Task: estimate the HSE result for Ti2AlC MAX phase in P63/mmc (-1% uniaxial strain along [0001]).
Answer: volume 13.6 Å³/atom

Q: What does r²SCAN give for monoclinic AsRuSe in P21 (+2% biaxial strain in the (001) plane)?
A: The volume is 18.3 Å³/atom.

Q: What does HSE give for tetragonal B2Ti2W in P4/mbm?
A: The volume is 11.4 Å³/atom.

Task: estimate the r2SCAN+rVV10 result for orthorhombic C2Cu4GeSc2Si in Amm2.
Answer: volume 13.2 Å³/atom

Task: estimate the rev-vdW-DF2 result for orthorhombic tin monoxide (SnO) in Cmce (at 2 GPa).
Answer: volume 16.8 Å³/atom
When SnO (P4/nmm) at ambient pressure is measured, the volume is 17.46 Å³/atom (diffraction).

Q: What does SevenNet-0+D3(BJ) (machine-learned potential) give for Ga4GeSb2Te in Fmm2 (Fmm2 order)?
A: The volume is 27.9 Å³/atom.

Task: estimate the PET-OMat-S (machine-learned potential) result for orthorhombic CeGa in Cmcm (-1% biaxial strain in the (001) plane).
Answer: volume 25.3 Å³/atom

Q: What does PET-OMat-S (machine-learned potential) give for ScNiGa in P-62m (-1.5% uniaxial strain along [1-100])?
A: The volume is 15.6 Å³/atom.

Q: What does GGA-PBEsol give for triclinic Ba2S5SnSr2 in P1 (P1 order with 44% unlike pairs)?
A: The volume is 28.4 Å³/atom.

Q: What does optB88-vdW give for trigonal AsB4NP2 in P3m1 (at 7.5 GPa)?
A: The volume is 10.5 Å³/atom.

Task: estimate the GGA-PBEsol result for CaCePd2As2 in P-3m1.
Answer: volume 20.2 Å³/atom

Task: estimate the MACE-MPA-0 (machine-learned potential) result for monoclinic Ag6CrPd2 in C2/m.
Answer: volume 17.1 Å³/atom

Task: estimate the SevenNet-l3i5 (machine-learned potential) result for cubic Ni7W in Fm-3m (+2.4% uniaxial strain along [111]).
Answer: volume 11.4 Å³/atom

Task: estimate the GGA-PBEsol result for monoclinic Pt2S4TaTe2 in C2/m (+4.5% biaxial strain in the (001) plane).
Answer: volume 23.0 Å³/atom

Q: What does r²SCAN give for SiCoGe in Pnma (-2% uniaxial strain along [010])?
A: The volume is 13.9 Å³/atom.

Q: What does WC give for cubic Br3Cd3Sb in Pm-3m (-3.6% biaxial strain in the (111) plane)?
A: The volume is 26.6 Å³/atom.

Task: estimate the r²SCAN result for tetragonal MnPd6Zn in P4/mmm.
Answer: volume 14.7 Å³/atom

Task: estimate the GGA-PBEsol result for delafossite copper indium oxide (-0.5% uniaxial strain along [1-100]).
Answer: volume 13.7 Å³/atom
Experimentally, unstrained CuInO2 (R-3m) has a volume of 13.60 Å³/atom (diffraction).

Q: What does vdW-DF2 give for orthorhombic antiperovskite Ca3OSi in Pnma (-0.75% uniaxial strain along [100])?
A: The volume is 21.7 Å³/atom.
Experiment gives unstrained Ca3OSi (Pnma) a volume of 20.98 Å³/atom (diffraction).

Q: What does GGA-PBEsol give for GeSi6C in Amm2?
A: The volume is 17.6 Å³/atom.

Q: What does r2SCAN+rVV10 give for orthorhombic CoMo3Rh4 in Cmm2?
A: The volume is 13.9 Å³/atom.

Task: estimate the SevenNet-l3i5 (machine-learned potential) result for rhombohedral Mg2O8P2Sr in R3m.
Answer: volume 11.5 Å³/atom

Task: estimate the GGA-PBEsol result for orthorhombic As2MgSn2 in Cmc21.
Answer: volume 24.2 Å³/atom

Task: estimate the rev-vdW-DF2 result for orthorhombic Ni2Pb3Se5 in Cmmm.
Answer: volume 24.0 Å³/atom